Formula & Space group & System & Method & Remark & Mean atomic volume [Å³ per atom] & measured \\
\hline
tetragonal FeCo$_{2}$Ga intermetallic & P4/mmm, #123 & - & PBEsol & - & 11.2 & FeCo2Ga (Fm-3m): volume 11.80 Å³/atom (diffraction) \\
tetragonal Rh$_{4}$Zn$_{3}$As (rhodium zinc arsenide) & I4/mmm, #139 & - & r2SCAN & - & 13.4 & - \\
monoclinic VSn$_{2}$TaTe$_{7}$Se & Pm, #6 & pressurized to 8 GPa & rev-vdW-DF2 & - & 24.7 & - \\
trigonal La$_{2}$STeH$_{2}$ & P$\bar{3}$m1, #164 & - & PET-MAD-S 1.6+D3(BJ) (machine-learned potential) & - & 20.2 & - \\
tetragonal Ag$_{2}$AlGaTe$_{4}$ (silver aluminum gallium telluride) & I$\bar{4}$, #82 & - & r2SCAN & - & 30.7 & - \\
orthorhombic LaAuInGa$_{2}$ intermetallic & Imm2, #44 & - & BEEF-vdW & - & 23.2 & - \\
tetragonal TaMn$_{2}$Ga intermetallic & P4/mmm, #123 & +3.6% (001) biaxial strain & rMS-RPBEl & - & 13.6 & - \\
monoclinic Al$_{4}$PAsSb$_{2}$ & Cm, #8 & -1.5% uniaxial strain parallel to [001] & r2SCAN & - & 25.1 & - \\
tetragonal ZnO$_{2}$ (zinc peroxide) & P4$_{2}$/mnm, #136 & - & PBEsol & - & 10.4 & - \\
rhombohedral GeSn$_{8}$C & R3m, #160 & pressurized to 1.5 GPa & r2SCAN & - & 29.3 & - \\
rhombohedral ZrTe$_{2}$ (zirconium ditelluride) & R$\bar{3}$m, #166 & - & SCAN+rVV10 & - & 32.1 & - \\
monoclinic CH$_{4}$N$_{2}$Te & P2$_{1}$/c, #14 & - & HSE06+D3(BJ) & - & 14.3 & - \\
trigonal Pb$_{4}$Sn$_{2}$Se$_{5}$Te & P3m1, #156 & pressurized to 2 GPa & PBEsol & - & 27.5 & - \\
tetragonal V$_{5}$Cr$_{3}$ intermetallic & P4/mmm, #123 & +2% uniaxial strain parallel to [110] & PET-OMat-S (machine-learned potential) & - & 12.7 & - \\
AsCl3 & R-3 & at 2 GPa & LDA & doubtful: it relaxed to a cell whose proportions differ from the given one's by over 8% & 22.1 & - \\
orthorhombic In$_{2}$BSbAs$_{2}$ & Imm2, #44 & - & PBEsol & - & 24.6 & - \\
CoLi5SeO2 & #123 & - & MACE-MPA-0 (machine-learned potential) & - & 13.8 & - \\
rhombohedral Nb$_{7}$Ni intermetallic & R$\bar{3}$m, #166 & - & PET-OMat-S (machine-learned potential) & - & 17.5 & - \\
stannite Cu2CdSnS4 & I-42m & - & AM05 & - & 21.0 & - \\
tetragonal CdPbSeTe & P4/nmm, #129 & pressurized to 2 GPa & MACE-MPA-0 (machine-learned potential) & - & 29.1 & - \\
triclinic Sb$_{3}$As$_{5}$O$_{14}$ & P$\bar{1}$, #2 & - & PBEsol & - & 13.7 & - \\
orthorhombic Bi$_{2}$GeO$_{5}$ & Cmc2$_{1}$, #36 & +1.5% (001) biaxial strain & MACE-MPA-0 (machine-learned potential) & - & 15.6 & unstrained Bi2GeO5 (Cmc21): volume 14.46 Å³/atom (diffraction) \\
tetragonal CH$_{4}$Bi$_{2}$O & P$\bar{4}$2$_{1}$m, #113 & pressurized to 3 GPa & r2SCAN+D3(BJ) & - & 18.1 & - \\
monoclinic Ru$_{4}$NiAl$_{5}$ intermetallic & C2/m, #12 & +1.5% uniaxial strain parallel to [010] & HSE06 & - & 13.0 & - \\